Calculated properties

Calculations on Pd3CrS4 (P42/m) with r²SCAN yield a formation enthalpy of -0.53 eV/atom.
Calculations on SrEuNI (C2/m) with r²SCAN yield a formation enthalpy of -1.34 eV/atom.
Calculations on LaLuMgHfO6 (P21) with r²SCAN yield a formation enthalpy of -3.61 eV/atom.
With r²SCAN, we obtain for cubic Sn₂LiCs (Fd3̄m, #227) a formation enthalpy of -0.37 eV/atom.
With r2SCANh, we obtain for defect chalcopyrite In₂ZnSe₄ a formation enthalpy of -0.80 eV/atom.
With r2SCAN+rVV10, we obtain for Nb2SiTe4 (P21/c) (no spin) a formation enthalpy of -0.56 eV/atom.
With r²SCAN, we obtain for perovskite MgNaH₃ a formation enthalpy of -0.30 eV/atom. Experiment gives it a formation enthalpy of -145 kJ/mol (from hydrogen's equilibrium pressures).
Calculations on trigonal Zr₂HfSe₄S₂ (P3̄m1, #164) with r2SCAN+rVV10 yield a formation enthalpy of -1.64 eV/atom.